First-principles data

## Cd2HgZnS4 in Pmm2, neutral Hg-on-Zn antisite, 32-atom cell
DFT-HSE06 results
calculated widest gap near the Fermi level: 1.639 eV
calculated gap between filled and empty levels: 1.639 eV

## BiO2 in No. 2, Pd_Bi center (6-fold site), 1 out of 12
CAM-B3LYP results
remark: doubtful
calculated widest gap near the Fermi level: 2.073 eV
experimental value: undoped BiO2 (monoclinic, C2/c): optical gap 2.0 eV (powder, UV-Vis diffuse reflectance)

## HfSeH2 in R-3m, neutral H vacancy (10-fold site), 32-atom cell
HSE06+D3(BJ) results
calculated widest gap near the Fermi level: 0.340 eV
calculated gap between filled and empty levels: 0.000 eV

## Na2ScCrO4 in No. 10, neutral v_O center (6-fold site), 32-atom simulation cell
DFT-HSE06 results
calculated widest gap near the Fermi level: 2.198 eV
calculated gap between filled and empty levels: 2.198 eV
net spin moment of the cell: 12 μB
largest spin moment on one atom: 3.037 μB

## SrRu2O6 in No. 162, Y_Ru center, with 16.7% yttrium
r²SCAN0 results
calculated widest gap near the Fermi level: 1.790 eV
calculated gap between filled and empty levels: 0.000 eV
net spin moment of the cell: 1 μB
largest spin moment on one atom: 2.123 μB
experimental value: undoped SrRu2O6 (P-31m): band gap 0.4 eV (single crystal, 10 K, Ru L3 RIXS)

## ordered ZnSe0.5Te0.5 in No. 156
DFT-HSE06 results
calculated widest gap near the Fermi level: 1.412 eV
calculated gap between filled and empty levels: 1.412 eV
experimental value: ZnSe0.5Te0.5 (alloy, F-43m): band gap 2.12 eV

## Cd6S2Se3Te in No. 157, neutral v_Cd center (next to 2 S, 1 Se and 1 Te), 36-atom simulation cell
SCAN+rVV10 results
remark: doubtful: the moment doesn't fit the electron count, so bands are partly filled on this k-mesh
calculated widest gap near the Fermi level: 0.990 eV
calculated gap between filled and empty levels: 0.000 eV

## Cd5HgSSe5 in No. 146, neutral v_Se center (site 3 of 3), 24-atom simulation cell
DFT-HSE06 results
calculated widest gap near the Fermi level: 1.339 eV
calculated gap between filled and empty levels: 1.339 eV

## cryolite-type Na3ScF6, Cl_F center (site 1 of 3), 1 out of 24
DFT-HSE06 results
calculated widest gap near the Fermi level: 7.703 eV
calculated gap between filled and empty levels: 7.703 eV

## Mg2SnSiN4 in No. 82, Al_Si center, doped at 1 in 4, biaxially strained by -1.5% in the (001) plane
HISS results
calculated widest gap near the Fermi level: 3.535 eV
calculated gap between filled and empty levels: 0.000 eV
net spin moment of the cell: 1 μB
largest spin moment on one atom: 0.198 μB

## Ga6Al2P3As5 in No. 6
GW (G0W0 from HSE06) results
calculated widest gap near the Fermi level: 1.902 eV
calculated gap between filled and empty levels: 1.902 eV

## KBa2BiO5 in No. 71, P_O center (next to 1 Bi), 1 out of 20
DD-RSH-CAM results
calculated widest gap near the Fermi level: 2.694 eV
calculated gap between filled and empty levels: 2.694 eV
net spin moment of the cell: 1 μB
largest spin moment on one atom: 0.551 μB

## Bi5SbS3Te6, 2D form
DFT-HSE06 results
calculated widest gap near the Fermi level: 1.133 eV
calculated gap between filled and empty levels: 1.133 eV

## Rb2NaScBr6 in No. 87, Te_Br center (2-fold site), 1 out of 30
revM06 results
remark: doubtful
calculated widest gap near the Fermi level: 2.920 eV

## Rb3MgH5 in No. 140, Bi_Mg center, 1 out of 4
MN15 results
calculated widest gap near the Fermi level: 3.107 eV
calculated gap between filled and empty levels: 3.107 eV
net spin moment of the cell: 1 μB
largest spin moment on one atom: 0.322 μB

## Ga5Al3Te3Se5 in No. 156
HSE06+D3(BJ) results
calculated widest gap near the Fermi level: 1.236 eV
calculated gap between filled and empty levels: 1.236 eV

## spinel GeCu2O4 in No. 141
LDA+U results
calculated widest gap near the Fermi level: 0.795 eV
calculated gap between filled and empty levels: 0.795 eV

## Cd5ZnS2Te4 in No. 1, neutral O_i center, 24-atom simulation cell
PBEsol+D3(BJ) results
calculated widest gap near the Fermi level: 0.534 eV
calculated gap between filled and empty levels: 0.534 eV

## MgCdHg2S4 in No. 121
DFT-r2SCAN results
calculated widest gap near the Fermi level: 1.130 eV
calculated gap between filled and empty levels: 1.130 eV

## Mg3Al2GeO8 in No. 8, neutral v_O center (site 6 of 8), 28-atom simulation cell
evGW0@r²SCAN results
remark: doubtful
calculated widest gap near the Fermi level: 2.887 eV

## In3Ga2P4As in No. 8
DFT-HSE06 results
calculated widest gap near the Fermi level: 1.435 eV
calculated gap between filled and empty levels: 1.435 eV

## ilmenite-type MgGeO3 in R-3, Au substituting for Ge, 1 in 14
DFT-PBEsol results
calculated widest gap near the Fermi level: 1.622 eV
calculated gap between filled and empty levels: 0.586 eV
experimental value: undoped MgGeO3 (Pbca): optical gap 5.68 eV (polycrystal, 295 K, diffuse reflectance)

## HgZn3STe3 in P3m1, neutral Te vacancy (next to 3 Hg and 1 Zn), 32-atom cell
DFT-HSE06 results
calculated widest gap near the Fermi level: 0.605 eV
calculated gap between filled and empty levels: 0.605 eV

## β-B3Si, Sn_Si center (site 2 of 2), 1 out of 8
B3PW91 results
calculated widest gap near the Fermi level: 1.988 eV
calculated gap between filled and empty levels: 1.988 eV
experimental value: undoped B3Si (Imma): band gap 2.0 eV (diffuse reflectance)

## In3GaAl2Sb6 in No. 25
PBEsol0 results
calculated widest gap near the Fermi level: 1.533 eV
calculated gap between filled and empty levels: 1.533 eV

## ordered Cd0.25Zn0.75Se in No. 8, neutral Zn_Cd center, 32-atom simulation cell
N12-SX results
calculated widest gap near the Fermi level: 2.148 eV
calculated gap between filled and empty levels: 2.148 eV
experimental value: Cd0.25Zn0.75Se (alloy, F-43m): band gap 2.46 eV (film, 15 K, photoluminescence)

## wurtzite BP, Sn_P center, 1 out of 18
DFT-PBEsol results
calculated widest gap near the Fermi level: 0.536 eV
calculated gap between filled and empty levels: 0.000 eV
experimental value: undoped BP (adamantine, F-43m): band gap 2.0 eV (300 K)

## CdZn5S3Se3 in R3, neutral S vacancy (site 3 of 3), 24-atom cell
DD-RSH-CAM results
calculated widest gap near the Fermi level: 2.543 eV
calculated gap between filled and empty levels: 2.543 eV

## InGa3Al2N6 in No. 5, C_N center (site 1 of 3), 1 out of 18
DFT-PBEsol results
calculated widest gap near the Fermi level: 1.236 eV
calculated gap between filled and empty levels: 0.203 eV

## K2SiP2 in Ibam
M08-HX results
calculated widest gap near the Fermi level: 3.730 eV
calculated gap between filled and empty levels: 3.730 eV

## SrCu2O2 in No. 141
DD-RSH-CAM results
calculated widest gap near the Fermi level: 4.162 eV
calculated gap between filled and empty levels: 4.162 eV
experimental value: band gap 3.3 eV (298 K)

## n = 2 Ruddlesden–Popper Sr3Ti2O7, Sb_Ti center, 1 out of 8
ωB97X results
remark: doubtful: the run may have ended in a false, metastable or unconverged electronic or spin state
calculated widest gap near the Fermi level: 6.004 eV
net spin moment of the cell: 0.000 μB
largest spin moment on one atom: 0.000 μB
experimental value: undoped Sr3Ti2O7 (I4/mmm): band gap 3.44 eV (powder, 295 K, diffuse reflectance)